Simulation summary

HfMoN (Pm, No. 6) by GGA-PBEsol → cell volume per atom 13.3 Å^3/atom
ordered Ge<sub>0.75</sub>Sn<sub>0.25</sub> (P-4m2, No. 115) by r²SCAN → cell volume per atom 25.8 Å^3/atom
ordered Ta<sub>0.375</sub>Nb<sub>0.625</sub>N (P3m1, No. 156), +1.5% isotropic strain within the (0001) plane by PET-OMat-S (machine-learned potential) → cell volume per atom 11.3 Å^3/atom
Mo3ReS8 (Imm2), -1.5% uniaxial strain along [100] by GFN1-xTB (tight binding) (remark: doubtful: it relaxed to a cell whose proportions differ from the given one's by over 8%) → cell volume per atom 17.6 Å^3/atom
Al<sub>3</sub>SbPAs (P3m1, No. 156) by PET-OMAD-S+D3(BJ) (machine-learned potential) → cell volume per atom 23.2 Å^3/atom
rock-salt GeC (Fm-3m, No. 225), +3% isotropic strain within the (001) plane by r²SCAN → cell volume per atom 10.6 Å^3/atom
alpha-Si<sub>3</sub>N<sub>4</sub>, -3% isotropic strain within the (0001) plane by GGA-PBEsol → cell volume per atom 10.2 Å^3/atom [measured: unstrained Si3N4 (P31c): volume 10.49 Å³/atom (diffraction)]
face-centered cubic Pb by LAK → cell volume per atom 35.2 Å^3/atom [measured: volume 30.32 Å³/atom (diffraction)]
ZrCo6Ge3Si3 (P-6m2), +2% biaxial strain in the (0001) plane by r²SCAN → cell volume per atom 12.7 Å^3/atom
AuCdSn2 (P-6m2), -2.4% uniaxial strain along [11-20] by SevenNet-l3i5 (machine-learned potential) → cell volume per atom 25.6 Å^3/atom
perovskite LaYO<sub>3</sub>, input space group Pnma, No. 62 by GGA-PBE → cell volume per atom 15.5 Å^3/atom
ordered Sn<sub>0.5</sub>Si<sub>0.5</sub>O<sub>2</sub> (P-3m1, No. 164) by rigid-ion Morse (force field) → cell volume per atom 22.3 Å^3/atom
cubic AlP by r2SCAN+D3(BJ) → cell volume per atom 20.3 Å^3/atom
PbTiO<sub>2</sub>Se (Pmm2, No. 25) by SevenNet-0 (machine-learned potential) → cell volume per atom 18.4 Å^3/atom
ordered Mg<sub>0.5</sub>Zn<sub>0.5</sub>SiN<sub>2</sub> (Pc, No. 7), at 10 GPa by PET-MAD-S 1.6 (machine-learned potential) → cell volume per atom 10.0 Å^3/atom
CaPtGa (Pnma, No. 62), [100] axis strained uniaxially by -2% by r²SCAN → cell volume per atom 19.6 Å^3/atom [measured: unstrained CaPtGa (Pnma): volume 20.14 Å³/atom (diffraction)]
MgZn<sub>2</sub>O<sub>3</sub> (P3m1, No. 156) by GGA-PBE → cell volume per atom 12.3 Å^3/atom
marcasite FeS2 (Pnnm), +3% biaxial strain in the (001) plane by GGA-PBE → cell volume per atom 14.2 Å^3/atom [measured: unstrained FeS2 (Pnnm): volume 13.61 Å³/atom (diffraction)]
TiNbN2 (P-6m2) by GGA-PBEsol → cell volume per atom 10.1 Å^3/atom
ordered Sn<sub>0.5</sub>Ge<sub>0.5</sub>O<sub>2</sub> (Pmn2<sub>1</sub>, No. 31), [100] axis strained uniaxially by +0.5% by MACE-MPA-0+D3(BJ) (machine-learned potential) → cell volume per atom 11.0 Å^3/atom
TlAl (Cmmm, No. 65) by PET-OMAD-S (machine-learned potential) → cell volume per atom 23.3 Å^3/atom
YCl<sub>3</sub> (R-3, No. 148), at 1 GPa by LDA → cell volume per atom 26.2 Å^3/atom [measured: YCl3 (C2/m) at ambient pressure: volume 31.05 Å³/atom (diffraction)]
SrHF (F-43m, No. 216), -1.5% isotropic strain within the (001) plane by AM05 → cell volume per atom 15.9 Å^3/atom
Ba<sub>2</sub>BiNbO<sub>6</sub> (P4/mmm, No. 123) by GGA-PBE → cell volume per atom 16.2 Å^3/atom